Computed values

monoclinic NbW2CN2 (Cm) (Cm-ordered, unlike-pair fraction 67%) was studied in TPSS (remark: doubtful: it includes the strain energy of another functional's geometry), where its E_f equals -0.37 eV atom⁻¹. BiAlO3 (P4mm) was studied in MACE-MPA-0 (machine-learned potential), where its average volume per atom equals 12.4 Å³/atom. monoclinic VTa3O10 (Pm) was studied in GLLB-SC (remark: doubtful), where its me* equals 2.81 mₑ. Within PBEsol+D3, tetragonal AlIn2N3 (I-4m2) is found to have a hole effective mass (harmonic mean over directions) of 0.146 mₑ. Within DFT (PBE), cubic Ni2MnO4 (Fd-3m) (remark: not the ground state) is found to have a near-EF spin polarization of 73.74 % and a maximum atom-resolved spin moment of 3.607 μ_B. trigonal Cd2BaP2 (P-3m1) (+0.8% (0001) biaxial strain) was studied in hybrid DFT (HSE06), where its calculated Eg equals 1.17 eV. As measured, unstrained Cd2BaP2 (P-3m1) has a band gap of 1.51 eV (extrapolated with Varshni's formula, for 0 K, by photoluminescence). Within DFT (PBEsol), orthorhombic AlGaScN3 (Imm2) is found to have an E_f of -1.15 eV atom⁻¹. Within PET-MAD-S 1.6 (machine-learned potential), orthorhombic SnGeSi2O8 (Pmmm) (+3% (001) biaxial strain) is found to have an average volume per atom of 9.8 Å³/atom.